HSE06 predicts that LaN (space group F-43m) has a formation energy of -1.3 eV per atom. As measured, LaN (Fm-3m) has a formation enthalpy of -299.4 kJ/mol (298 K).

r2SCAN+DMFT on the frontier bands at 600 K, paramagnetic predicts that orthorhombic perovskite CaVO3 (bands: r2scan, kelvin: 600) has a paramagnet's gap by DMFT on the frontier bands of 0.0 eV.

HSE06 gives OsSb2 (space group Pnnm) a calculated band gap of 0.8 eV. In experiments on it, the optical gap is 0.21 eV (at 298 K, by diffuse reflectance).

r2SCAN, from the Fermi surface gives Cr9C7N2 (space group P-6m2) a mean plasma frequency of 3.27 eV.

r2SCAN+rVV10 gives Li2InGa2Ge2As (space group P3m1) a calculated least direct gap of 0.25 eV.

r2SCAN gives BePO2N (space group No. 4) (temperature: 300) a lattice thermal conductivity in its best direction at 300 K by the Boltzmann equation in r2SCAN of 65.84 W/(m K), a mean lattice thermal conductivity with one isotope of each element at 300 K by the Boltzmann equation in r2SCAN of 58.86 W/(m K), a share of the heat-carrying phonons' scattering that is by four-phonon collisions at 300 K by the Boltzmann equation in r2SCAN of 7.0 %, a free path beyond which half of the heat is carried at 300 K by the Boltzmann equation in r2SCAN of 138.3 nm, a lattice thermal conductivity along a at 300 K by the Boltzmann equation in r2SCAN of 56.44 W/(m K) and a lattice thermal conductivity along b at 300 K by the Boltzmann equation in r2SCAN of 61.71 W/(m K).

r2SCAN predicts that PtZrO4 (space group No. 65) has a bulk modulus of 235 GPa.

r2SCAN+rVV10 gives Hf10CuGa2Sb5 (space group No. 8) a density of 12.16 g/cm³, an energy above competing phases of -4 meV/atom, a cohesive energy of 5.70 eV/atom and a states at Fermi level of 0.41 per eV per atom.

r2SCAN+rVV10 predicts that K2AgAu2 (space group No. 71) has a ratio of the second-greatest to the greatest of the three principal plasma energies of 0.81, a share of sunlight that a flat surface absorbs of 48 %, a transmittance of daylight through a film 10 nm thick of 60 %, a plasmonic quality −ε1/ε2 at 633 nm of 0.77, a reflectance at 633 nm of 44 % and a contrast of the reflectance between polarisations at 633 nm of 63 points.

r2SCAN+rVV10 gives NbOCl (space group No. 160) a formation energy of -2.0 eV per atom.

Eliashberg theory (on r2SCAN's linear response, with PBEsol's spin-orbit correction) predicts that Nb7Bi (space group No. 229) (spin-orbit: if heavy) has a superconducting temperature by isotropic Eliashberg theory of 1.2 K, a superconducting temperature by anisotropic Eliashberg theory in r2SCAN, with any correction for spin-orbit coupling of 1.3 K, an electron-phonon coupling λ of 0.50, a logarithmic mean energy of the phonons that couple in r2SCAN, with any correction for spin-orbit coupling of 16.7 meV, a Sommerfeld coefficient γ in r2SCAN, with any correction for spin-orbit coupling of 19.48 mJ/(mol K²) and a London penetration depth without defects in r2SCAN, with any correction for spin-orbit coupling of 51 nm.

HSE06 predicts that Ca4(O2)F6 (space group C2/m) has a calculated band gap of 5.9 eV.

r2SCAN gives AgScSe2 (space group No. 160) a volume of 24 Å³ per atom.

r2SCAN predicts that PbSnS2(10-17) (space group No. 166) has a surface energy of 0.1 J/m².

r2SCAN predicts that the (211) surface of Mg4Pt7Ga6 (space group Im-3m) has a work function of 4.2 eV.

a learned potential, Reuss's bound at 300 K, on a structure that the potential relaxed and DFT didn't predicts that La2CeZr2W3N12 (space group I41/acd) has a Reuss bulk modulus at 300 K by a learned potential of 166.5 GPa.

r2SCAN predicts that Cu2Ga2SeS3 (space group No. 5) has a formation energy of -0.7 eV per atom.

r2SCAN predicts that ZrSn2O6 (space group No. 29) has a magnetic moment of 0.0 μB per atom.

r2SCAN gives Li3CuS8 (space group No. 12) a density of 2.72 g/cm³, an energy above competing phases of 67 meV/atom, a cohesive energy of 3.22 eV/atom and a states at Fermi level of 0.40 per eV per atom.

r2SCAN+U gives CuFeO2 (cuprous ferrite) (space group No. 122) a formation energy of -1.1 eV per atom. In the lab, CuFeO2 (hexagonal) shows a formation enthalpy of -513 kJ/mol (298 K).

r2SCAN+U predicts that Na3Li2Cu3Ti4O12 (space group P-62m) has a formation energy of -2.5 eV per atom.

HSE06+D3 predicts that SnO2 (space group Pbca) has a volume of 11 Å³ per atom. In experiments on SnO2 (P42/mnm), the volume is 11.91 Å³/atom (diffraction).

phonons at Γ and the response to a field (r2SCAN) predicts that KMo2O4 (space group No. 2) (temperature: 900, bands: hse06, carriers: electrons, doping: 19) has a static permittivity, as AMSET was given it of 13.3 and a polar phonon's effective energy of 43 meV.

the bands' velocities (r2SCAN, with PBEsol's spin-orbit correction) gives PdAgAu (space group No. 141) (spin-orbit: if heavy) a plasma energy in r2SCAN of 5.25 eV.

DD-RSH-CAM with spin-orbit coupling gives Be2GeSiN4 (space group No. 31) a calculated band gap of 6.6 eV.

r2SCAN+D4, from the Fermi surface gives Cu2Te (space group P-3m1) a mean plasma frequency of 6.30 eV.

r2SCAN+U predicts that karrooite (magnesium dititanate) (non-spin-polarized) has a density of 3.64 g/cm³. Experiment gives MgTi2O5 (Cmcm) a density of 3.58 g/cm³.

r2SCAN+rVV10 predicts that Ir3Ge2Te(100) (space group No. 14) has a work function of 4.8 eV.

HSE06 gives Sr12Sn4OS15 (space group No. 217) a strength of the strongest infrared line in HSE06 of 4829 km/mol per formula unit, a strength per volume of all the infrared lines in HSE06 of 17.32 km/mol per Å³, a share of the strongest infrared line in the strength of all, in HSE06 of 33 % and a highest vibration at Γ, without the longitudinal shift, in HSE06 of 262 cm⁻¹.

rVV10 gives InGe2Te4 (space group R-3m) a formation energy of -0.1 eV per atom.

PBEsol gives LiPd2Ag2 (space group No. 194) a bulk modulus of 116 GPa.

Boltzmann equation in PET-MAD, on a structure that the potential relaxed and DFT didn't predicts that Si3As4 (space group C2/m) (temperature: 300) has a share of the lattice thermal conductivity that is tunnelling between modes at 300 K by the Boltzmann equation in a learned potential of 0.40 %, a share of the heat-carrying phonons' scattering that is by four-phonon collisions at 300 K by the Boltzmann equation in a learned potential of 8.0 %, a free path beyond which half of the heat is carried at 300 K by the Boltzmann equation in a learned potential of 105.9 nm, a lattice thermal conductivity along a at 300 K by the Boltzmann equation in a learned potential of 4.97 W/(m K), a lattice thermal conductivity along b at 300 K by the Boltzmann equation in a learned potential of 33.03 W/(m K) and a lattice thermal conductivity along c at 300 K by the Boltzmann equation in a learned potential of 8.04 W/(m K).